{"compound": "4H-SiC", "space_group": "P63mc", "system": "-0.5% biaxial strain in the (10-10) plane", "method": "Vashishta (force field)", "ΔE vs. the undeformed cell [meV/atom]": 0.706, "direction-averaged in-plane stress σ_ip (positive for tension) [GPa]": -2.170}
{"compound": "La3In", "space_group": "P63/mmc, #194", "system": "(10-10)-plane biaxial strain: -3.6%", "method": "AM05", "calculated energy gap [eV]": 0.0, "lab value": "unstrained La3In (Pm-3m): band gap = 0 eV (a metal, no gap)"}
{"compound": "cubic K3Bi", "space_group": "Fm-3m, #225", "system": "uniaxial strain ε = +1% along [110]", "method": "SevenNet-l3i5+D3(BJ) (machine-learned potential)", "remark": "without LO-TO splitting", "ω_max(Γ) [cm^-1]": 115}
{"compound": "anti-Ruddlesden-Popper Ca4P2O", "method": "PET-OMat-S (machine-learned potential)", "elastic constant C44 [GPa]": 41.48, "Voigt-Reuss-Hill Poisson ratio ν_VRH": 0.213, "polycrystalline longitudinal sound velocity [km s⁻¹]": 6.867, "transverse wave speed c_T in a polycrystalline solid [km s⁻¹]": 4.148, "elastic Debye temperature θ_D [K]": 487.6}
{"compound": "wurtzite CuCl", "space_group": "P63mc", "method": "GFN1-xTB (tight binding)", "isotropic shear modulus μ (Hill approximation) [GPa]": 12.31, "Young's modulus E in the Hill approximation [GPa]": 34.54, "elastic constant C11 [GPa]": 75.21, "elastic constant C12 [GPa]": 51.57, "elastic constant C13 [GPa]": 48.33, "lab value": "CuCl (F-43m): shear modulus = 8.9 GPa, Young's modulus = 24.8 GPa"}
{"compound": "SnGe2Si3N8", "space_group": "C2/m, #12", "system": "uniaxial strain ε = +2.4% along [100]", "method": "DFT (PBEsol)", "calculated lowest direct bandgap [eV]": 1.035}
{"compound": "Ta2NbTe6", "space_group": "Cm", "system": "-0.75% biaxial strain in the (100) plane", "method": "rev-vdW-DF2", "electronic DOS in a window of about ±0.2 eV centered on the Fermi energy [states/eV per atom]": 0.369}
{"compound": "beta-FeB", "space_group": "Pnma", "system": "-2.25% biaxial strain in the (001) plane, other dimensions held", "method": "DFT (PBEsol)", "electronic DOS in a window of about ±0.2 eV centered on the Fermi energy [states/eV per atom]": 0.762, "near-E_F spin polarization [%]": -75.63, "highest spin magnetic moment among all atomic sites [Bohr magnetons]": 1.188, "lab value": "unstrained FeB (Pnma): ordered moment = 1.1 μB (for Fe, 4 K, magnetisation)"}
{"compound": "Al2InGaO6", "space_group": "R3, #146", "system": "uniaxial strain ε = -1.6% along [11-20]", "method": "DFT (PBEsol)", "electron band mass [m_e]": 0.31}
{"compound": "BiSbS3", "system": "sheet", "method": "DFT (PBE)", "remark": "doubtful", "electron affinity (EA) [eV]": 5.2}
{"compound": "ScZnInO4", "space_group": "R3m, #160", "system": "uniaxial [11-20] strain of -2.4%, laterally clamped", "method": "DFT (PBEsol)", "remark": "without LO-TO splitting", "ω_max(Γ) [cm^-1]": 667}
{"compound": "Pb2HfSnO6", "space_group": "Pmm2", "method": "DFT (PBEsol)", "electron band mass [m_e]": 0.33}
{"compound": "K2CdSe2O6", "space_group": "R-3m, #166", "system": "(0001)-plane biaxial strain: -0.5%", "method": "PET-OMat-S (machine-learned potential)", "ΔE vs. the undeformed cell [meV/atom]": 0.307, "direction-averaged in-plane stress σ_ip (positive for tension) [GPa]": -0.577}
{"compound": "WN2", "space_group": "Fd-3m, #227", "system": "uniaxial strain ε = +3% along [001]", "method": "DFT (PBE)", "remark": "doubtful", "reciprocal of the direction-averaged inverse hole effective mass [m_e]": 0.220}
{"compound": "AgCuNiSn", "space_group": "Pmn21", "method": "DFT (PBE)", "lattice parameter a [Å]": 4.455, "lattice parameter b [Å]": 4.646, "lattice constant c [Å]": 5.980, "ρ [g/cm³]": 9.361, "mean NN distance [Å]": 2.681}
{"compound": "Mg4HfSiO8", "space_group": "C2/m, #12", "system": "uniaxial strain ε = -1% along [010]", "method": "DFT (PBE)", "cell volume per atom [Å^3/atom]": 11}
{"compound": "HfSiSe", "space_group": "P4/nmm, #129", "system": "+2% (001) biaxial strain, out-of-plane dimension fixed", "method": "r2SCAN meta-GGA", "direction-averaged in-plane stress σ_ip (positive for tension) [GPa]": 5.652}
{"compound": "Mn3WP2As2", "space_group": "Pm", "system": "+2.4% biaxial strain in the (001) plane", "method": "DFT (PBEsol)", "first-shell As bond distance (max.) [Å]": 2.823, "strain perpendicular to the (001) plane [%]": -1.934}
{"compound": "In3Pb2", "space_group": "C2/m, #12", "method": "MACE-MPA-0 (machine-learned potential)", "remark": "doubtful", "formation energy per atom [eV/atom]": 0.0, "lab value": "In0.6Pb0.4 (alloy, Fm-3m): formation enthalpy = 1.255 kJ/mol (315 K, liquid tin solution calorimetry)"}
{"compound": "ordered Si0.5Ge0.5", "space_group": "P3m1, #156", "system": "(0001)-plane biaxial strain: +2%", "method": "DFT (PBE)", "calculated energy gap [eV]": 0.2, "lab value": "Si0.5Ge0.5 (alloy, amorphous): optical gap = 1.43 eV (film, hydrogenated a-Si,Ge:H, about 50 at.% Ge, magnetron sputtered, Tauc plot)"}
{"compound": "TiSiC2", "space_group": "P3m1, #156", "system": "(0001)-plane biaxial strain: +2%", "method": "DFT (PBEsol)", "lattice parameter a [Å]": 3.245, "lattice constant c [Å]": 15.65, "ρ [g/cm³]": 3.489, "mean NN distance [Å]": 1.943, "shortest center-to-vertex distance in the C coordination polyhedron [Å]": 1.855, "first-shell C bond distance (max.) [Å]": 2.067}
{"compound": "Rb6O2ClI", "space_group": "P4/mmm, #123", "method": "MACE-MPA-0 (machine-learned potential)", "incompressibility [GPa]": 19}
{"compound": "ZrNb2N3", "space_group": "Immm", "system": "-2% biaxial strain in the (001) plane", "method": "PET-MAD-S 1.6 (machine-learned potential)", "cell volume per atom [Å^3/atom]": 11}
{"compound": "ordered Ge0.25Si0.75O2", "space_group": "Immm, #71", "system": "(001)-plane biaxial strain: +1.5%", "method": "rigid-ion Morse (force field)", "ΔE vs. the undeformed cell [meV/atom]": 7.806, "direction-averaged in-plane stress σ_ip (positive for tension) [GPa]": 9.422}